First-principles data

## α-CdSO₄
BLYP results
mean atomic volume: 13.6 Å³ per atom
experiment: volume 12.12 Å³/atom (diffraction)

## Fe7C3 [Pnma]
AM05 results
mean atomic volume: 8.6 Å³ per atom
experiment: volume 9.31 Å³/atom (diffraction)

## Ti₃AlC₂ MAX phase
rVV10 results
mean atomic volume: 12.9 Å³ per atom

## B2 TiCo
revPBE results
mean atomic volume: 13.6 Å³ per atom

## galena (PbS) [Fm-3m]
revTPSS results
mean atomic volume: 26.5 Å³ per atom
experiment: volume 25.91 Å³/atom (150 K, diffraction)

## TlInP2Se6 [P-1]
AM05 results
remark: it relaxed far from the starting structure
mean atomic volume: 30.5 Å³ per atom
experiment: volume 26.06 Å³/atom (175 K, diffraction)

## half-Heusler MnNiSb [F-43m]
GGA-PBEsol results
mean atomic volume: 16.4 Å³ per atom
experiment: volume 17.16 Å³/atom (diffraction)

## D022 VAl₃
vdW-DF-cx results
mean atomic volume: 14.5 Å³ per atom

## TaCl₄ [C2/m]
PET-OMat (a learned potential that was trained on PBE), at its own relaxed structure and not DFT's results
mean atomic volume: 30.1 Å³ per atom
experiment: volume 24.57 Å³/atom (diffraction)

## monoclinic HfO2 [P21/c]
vdW-DF3-opt2 results
mean atomic volume: 11.5 Å³ per atom
experiment: volume 11.53 Å³/atom (diffraction)

## BaMn2Sb2 [I4/mmm]
vdW-DF3-opt2 results
mean atomic volume: 26.1 Å³ per atom

## GaBr₃ [P2₁/c]
r²SCAN results
mean atomic volume: 34.9 Å³ per atom
experiment: volume 32.76 Å³/atom (diffraction)

## CrC6O6 [Pnma]
optB86b-vdW results
mean atomic volume: 14.9 Å³ per atom
experiment: volume 15.90 Å³/atom (diffraction)

## Ag₂Nb(S₂)(P₂S₆) [Pnma]
SCAN results
mean atomic volume: 21.4 Å³ per atom
experiment: volume 20.92 Å³/atom (diffraction)

## orthorhombic CaCl2 [Pnnm]
DFT-LDA results
mean atomic volume: 25.6 Å³ per atom
experiment: volume 28.09 Å³/atom (diffraction)

## CdP₄ [P2₁/c]
r²SCAN results
mean atomic volume: 20.6 Å³ per atom
experiment: volume 20.67 Å³/atom (diffraction)

## Li₂WO₃(TeO₃) [P2₁/c]
r2SCANh results
mean atomic volume: 12.1 Å³ per atom
experiment: volume 12.21 Å³/atom (293 K, diffraction)

## Na₃MoO₄Cl [P4/nmm]
PBE+U results
mean atomic volume: 17.3 Å³ per atom
experiment: volume 16.66 Å³/atom (296 K, diffraction)

## 2H-MoSe2 [P63/mmc]
DFT-LDA results
mean atomic volume: 19.4 Å³ per atom

## PtCu₃ [Pm3̄m]
RPBE results
mean atomic volume: 13.3 Å³ per atom

## rhombohedral PrAlO₃
GGA-PBE results
mean atomic volume: 11.0 Å³ per atom
experiment: volume 10.78 Å³/atom (diffraction)

## monoclinic Ag₃VO₄
GGA-PBE results
mean atomic volume: 15.3 Å³ per atom
experiment: volume 14.55 Å³/atom (153 K, diffraction)

## Mg₂GeSe₄ [Pnma]
HSEsol results
mean atomic volume: 23.4 Å³ per atom

## alpha-Sn
vdW-DF2 results
mean atomic volume: 40.6 Å³ per atom
experiment: volume 34.19 Å³/atom (diffraction)